DFT (r2SCAN) predicts that hP12-tungsten diboride (No. 194) has a lattice constant a of 3.013 Å and a lattice constant c of 13.95 Å. In the lab, it shows a = 2.983, c = 13.879 Å (X-ray diffraction).
DFT (r2SCAN) gives Au3InAg12 (No. 229) a density of states within about 0.4 eV of the Fermi level of 0.248 states/eV per atom and an energy of mixing from Ag3In and Ag3Au in the Pm-3m structure of -2.757 meV/atom.
DFT-PBEsol gives CuSr2Si (No. 160) a formation energy of -0.32 eV/atom.
DFT (r2SCAN) predicts that Cd2PbSn2S5 (No. 12) has a density of 5.876 g/cm³, a mean distance to the nearest neighbour of 2.718 Å, a lattice constant a of 12.56 Å, a lattice constant b of 5.784 Å, a lattice constant c of 8.985 Å and a β of the conventional cell of 134.1 °.
r2SCAN+SOC gives In2Pd7Ba3 (No. 12) (remark: doubtful: it includes the strain energy of another functional's geometry) a formation energy of -0.63 eV/atom.
AM05 gives CoIrNiW (No. 40) (remark: doubtful: it includes the strain energy of another functional's geometry) an energy of mixing from WIr2Co and WNi2Co in the Ama2 structure of 21.36 meV/atom.
DFT (r2SCAN) gives the (001) surface of Ti5NbRu6 (Immm) (6.5 Å film) a calculated band gap of 0.00 eV.
r2SCAN+SOC gives a Re_{Pd} center (site 2 of 2) in D022 Pd3Ta (No. 139) (with 3.7% rhenium) a density of states within about 0.4 eV of the Fermi level of 0.463 states/eV per atom.
DFT-PBEsol gives the (001) face of GaAgOS (No. 14) (5.8 Å thick film) a surface energy of 0.48 J/m2.
DFT-PBEsol gives ZrHfSr2O6 (No. 83) (remark: doubtful) a mean distance to the nearest neighbour of 2.176 Å.
MACE-MPA-0 (machine-learned potential) gives SnGeTe3 (Ima2) (remark: doubtful: it relaxed to a cell whose proportions differ from the given one's by over 8%; without LO-TO splitting) a highest zone-center phonon of 172 cm-1.
HSE12s+SOC gives the (100) surface of AlB2P2As (C2) (5.1 Å film) a calculated band gap of 0.70 eV.
optB88-vdW predicts that Sc6CoNiIn4 (I4/mmm) (remark: doubtful: it includes the strain energy of another functional's geometry) has an energy of mixing from Sc3CoIn2 and Sc3NiIn2 in the P4/mmm structure of 0.046 meV/atom.
TM predicts that BiSbTe3 (No. 31) has a calculated smallest direct gap of 0.693 eV.
WC gives a Va_{Ga}⁰ center (site 2 of 3) in Ga5InP6 (No. 25) (relative to the pure elements, supercell of 24 atoms) (remark: doubtful: it includes the strain energy of another functional's geometry) a formation energy of 4.04 eV.
GAM predicts that SnCa6Sr6Si5 (No. 174) has a formation energy of 0.03 eV/atom.